PET-OMat-S (machine-learned potential) run on In7AlAs6Sb2 (Pm) finished: Debye temperature (elastic) = 228.5 K
MACE-MPA-0 (machine-learned potential) run on Gd₂SiWO₈ (I4̄) finished: mean atomic volume = 12 Å^3/atom
PBE run on scandium aluminate (C2/c) finished: computed smallest direct gap = 3.971 eV
PBEsol run on NiFe (Pmmn), -2% biaxial strain in the (001) plane finished: mean atomic volume = 11 Å^3/atom; vs experiment: unstrained NiFe (P4/mmm): volume 11.49 Å³/atom (diffraction)
PET-MAD-S 1.6 (machine-learned potential) run on hafnium nitride (P6₃/mmc) finished: mean atomic volume = 11 Å^3/atom; vs experiment: HfN (Fm-3m): volume 11.53 Å³/atom (diffraction)
GW (G0W0 from PBE) run on 2H-lead(II) iodide (P3̄m1), -3.6% (0001) biaxial strain, out-of-plane dimension fixed finished: computed smallest direct gap = 2.869 eV; vs experiment: unstrained PbI2 (P-3m1): band gap 2.4 eV
PBE run on Sc₃In₂AlN₆ (C2/m), ε_biax = +3% in the (001) plane finished: computed smallest direct gap = 1.830 eV
PBE+D3(BJ) run on CdZnAl₄O₈ (F4̄3m), +4.5% strain applied along the [110] axis finished: computed smallest direct gap = 2.852 eV
PBE run on Tb₆PdNi₁₂Cd₄ (Im3̄m) finished: E_f = -0.4 eV/atom
PBEsol run on CdInAlO4 (R3m), +2% uniaxial strain along [11-20], other dimensions held finished: energy difference ΔE with respect to the unstrained lattice = 2.893 meV per atom, uniaxial stress (tension positive) = 4.083 GPa
rVV10 run on CoPbH₃ (Cmcm), ε_biax = +2.4% in the (010) plane (remark: doubtful) finished: shortest H–neighbor distance in the first coordination shell = 0.903 Å
PBEsol run on gallium arsenide, 4 GPa finished: mean atomic volume = 22 Å^3/atom; vs experiment: GaAs (F-43m) at ambient pressure: volume 22.59 Å³/atom (diffraction)
PBEsol run on TaWS₂Se₂, 2D sheet (remark: doubtful) finished: workfunction = 4.9 eV
r²SCAN run on LiAuO (Fddd) (remark: doubtful: it includes the strain energy of another functional's geometry) finished: E_f = -1.0 eV/atom
vdW-DF-cx run on W₄Ni₃ (Fmm2) finished: computed E_gap = 0.0 eV
GLLB-SC run on VAsO5 (P-1), +3% biaxial strain in the (001) plane, other dimensions held finished: computed E_gap = 2.7 eV